In the lab, ZnP2 (P43212) shows a refractive index of 3.28 (single crystal, at 632.8 nm, in the basal plane, 293 K). Calculations on alpha-ZnP2 in P43212 with r2SCAN+D3(BJ) yield an average high-frequency dielectric constant of 9.009 and a n$_∞$ (orientational average) of 3.002.